Computed values

| Compound | Symmetry | Case | experiment | Functional | Result |
|---|---|---|---|---|---|
| Al7P2As5 | R3m, No. 160 | - | - | GGA-PBE | computed largest energy gap near the Fermi level 1.415 eV; computed E_LUMO − E_HOMO 1.415 eV |
| Cd2Zn2SeTe3 | R3m | As substituting for Se, 1 in 4 | - | GGA-PBE | computed largest energy gap near the Fermi level 0.544 eV; computed E_LUMO − E_HOMO 0.000 eV |
| scandium indium aluminum nitride ScInAlN3 | P-3m1, No. 164 | O on the N site (O_N) (next to 6 In), 1 in every 24 substituted | - | r²SCAN | computed largest energy gap near the Fermi level 1.430 eV; computed E_LUMO − E_HOMO 0.000 eV |
| CuP2 | P21/c | neutral P vacancy (5-fold site), 24-atom cell | undoped CuP2 (P21/c): band gap = 1.55 eV (optical absorption edge at room temperature) | LDA | computed largest energy gap near the Fermi level 0.397 eV; computed E_LUMO − E_HOMO 0.000 eV |
| ZnO (zinc oxide) | - | - | band gap = 3.37 eV (powder, 10 K, photoluminescence) | AM05 | computed largest energy gap near the Fermi level 0.921 eV; computed E_LUMO − E_HOMO 0.921 eV |
| ordered Ga0.5Al0.5N | Cm, No. 8 | neutral Ga antisite on the Al site (Ga_Al) (site 3 of 3), 48-atom host supercell | - | HSE | computed largest energy gap near the Fermi level 3.971 eV; computed E_LUMO − E_HOMO 3.971 eV |
| Cd2SiMoO7 | Cm, No. 8 | neutral O vacancy defect (Vac_O) (site 5 of 5), 33-atom host supercell | - | GGA-PBE | computed largest energy gap near the Fermi level 1.125 eV; computed E_LUMO − E_HOMO 1.125 eV |
| α-calcium pentafluoroaluminate | - | neutral F vacancy defect (Vac_F) (site 1 of 3), 28-atom host supercell | - | HSE06@PBE | computed largest energy gap near the Fermi level 6.278 eV; computed E_LUMO − E_HOMO 1.857 eV; net magnetic moment of the simulation cell (spin only) 1 μB; max. atomic spin moment ms 0.147 μB |